1. TlYSe4 (P4/nbm): DFT-HSE06 calculated band gap 1.08 eV
2. FeCo3 (Fm-3m): DFT-PBE volume 11.3 Å³ per atom
3. Ce3SiCl3 (Pm-3m): DFT-r2SCAN volume 29.1 Å³ per atom
4. V2Ni3Si (R-3m): DFT-r2SCAN (remark: the magnetic order is undecided) largest atomic moment 1.58 μB, magnetisation 0.20 T, size of the spin polarisation at Fermi level 15 %, lead of parallel spins over the best other order -1 meV per magnetic atom
5. Li5O3(O2)4 (Imm2): DFT-r2SCAN volume 9.5 Å³ per atom
6. AgCuS (Pnma): DFT-r2SCAN calculated band gap 0.00 eV [expt.: AgCuS (room-temperature orthorhombic (beta), Cmc21): band gap 0.9 eV (optical diffuse reflectance)]
7. V4CoGe3 (P-31m): DFT-PBEsol volume 13.2 Å³ per atom
8. Ba4N2Te (P2/m): DFT-r2SCAN net moment 0.00 μB per atom
9. Li2TcI6 (R-3): r²SCAN+rVV10 density 5.00 g/cm³, energy above competing phases -21 meV/atom, cohesive energy 2.81 eV/atom
10. K2W2O7 (I4/mmm): DFT-r2SCAN net moment 0.00 μB per atom
11. Nd2O2Te (I4/mmm): DFT-PBE density 6.89 g/cm³, energy above competing phases -149 meV/atom
12. BaHgO2 (P6_3/mmc): HSEsol calculated least direct gap 4.13 eV, density 6.88 g/cm³
13. CeIBr2 (Cmcm): r²SCAN+U energy of formation -2.06 eV per atom
14. PrPt3B (P4mm): DFT-PBE shear modulus 60.6 GPa, Young's modulus 162 GPa
15. SbAs2Se3Cl3 (P31m): r²SCAN+rVV10 volume 30.3 Å³ per atom
16. BaMgCl4 (Pnna): r²SCAN+rVV10 volume 28.8 Å³ per atom
17. Ra2AcSbO6 (R-3): DFT-r2SCAN energy of formation -2.76 eV per atom
18. Sc2Hf2CuP4 (P-6m2): DFT-r2SCAN density 6.78 g/cm³, energy above competing phases 25 meV/atom, cohesive energy 5.61 eV/atom, states at Fermi level 0.29 per eV per atom
19. NaAgP2S6 (C2): DFT-HSE06 calculated band gap 3.39 eV
20. InSbO4 (I4_1md): DFT-r2SCAN net moment 0.00 μB per atom
21. Cs2TcI6 (P-3m1): r²SCAN+rVV10 largest atomic moment 2.31 μB, magnetisation 0.00 T, lead of parallel spins over the best other order -19 meV per magnetic atom
22. Ra3Cr2WO9 (R-3m): r²SCAN+U+rVV10 volume 14.3 Å³ per atom
23. Li2VBr2Cl2 (Cmmm): DFT-r2SCAN shear modulus 15 GPa, Young's modulus 37 GPa
24. Li6Co3I14 (P2/m): r²SCAN+rVV10 net moment 0.00 μB per atom
25. CsCeYbF6 (F-43m): r²SCAN+U volume 21.7 Å³ per atom
26. Cs7Ni2Cl11 (C2/m): r²SCAN+U energy of formation -1.88 eV per atom
27. V2BeP (P2_1/m): DFT-r2SCAN volume 11.2 Å³ per atom
28. Ba2HfSnO6 (Fm-3m): DFT-PBE density 7.55 g/cm³, energy above competing phases -20 meV/atom, cohesive energy 5.97 eV/atom
29. LiMn2AsS (P4/nmm): DFT-r2SCAN density 3.91 g/cm³, cohesive energy 3.60 eV/atom
30. VO2(M1): DFT-HSE06 net moment 0.33 μB per atom
31. LiFeP2S6 (C2): r²SCAN+rVV10 shear modulus 19 GPa, Young's modulus 47 GPa
32. SrIr3Cu2 (P6/mmm): DFT-r2SCAN density 13.07 g/cm³, cohesive energy 5.28 eV/atom, states at Fermi level 0.67 per eV per atom